formula & symmetry & functional & cell volume per atom [Å³/atom] & observed \\
\hline
B2 CuSc & - & PET-MAD (a learned potential that was trained on r2SCAN), at its own relaxed structure and not DFT's & 17.1 & volume 17.26 Å³/atom (diffraction) \\
chalcocyanite (copper(II) sulfate) & - & DFT (r2SCAN) & 11.3 & volume 11.30 Å³/atom (diffraction) \\
TlPbI3 & Cmcm & r2SCANh & 42.3 & volume 40.81 Å³/atom (diffraction) \\
parawollastonite-type cadmium metasilicate & - & vdW-DF2 & 13.7 & volume 12.62 Å³/atom (293 K, diffraction) \\
β-ruthenium tetraphosphide & - & r2SCAN-L & 15.8 & volume 15.44 Å³/atom (diffraction) \\
zircon-type scandium orthophosphate & I4_1/amd, #141 & r2SCAN+D3 & 10.4 & volume 10.43 Å³/atom (diffraction) \\
Cu2Sb (dicopper antimonide) & P4/nmm, #129 & BEEF-vdW & 17.2 & volume 16.28 Å³/atom (diffraction) \\
diaspore (aluminium oxyhydroxide) & Pnma, #62 & vdW-DF3-opt2 & 7.4 & volume 7.38 Å³/atom (diffraction) \\
C15 Ir2Gd & - & revPBE+D3 & 17.6 & volume 17.93 Å³/atom (diffraction) \\
EuGa2Se4 & Fddd & DFT (r2SCAN) & 26.4 & volume 26.18 Å³/atom (diffraction) \\
chalcopyrite-type zinc silicon phosphide & - & OFR2 & 18.7 & - \\
Na2SO3 & P-3 & BLYP & 14.2 & volume 13.10 Å³/atom (diffraction) \\
SiS2-type beryllium bromide & - & DFT (r2SCAN) & 28.7 & volume 26.77 Å³/atom (diffraction) \\
MgBa3Sb2O9 & P6_3/mmc, #194 & RPBE & 15.3 & volume 14.21 Å³/atom (diffraction) \\
GdK3F6 & P2_1/c, #14 & PBE0 & 19.4 & - \\
Ba2V2Te2O11 & P21/m & DFT-PBE & 17.0 & volume 16.18 Å³/atom (293 K, diffraction) \\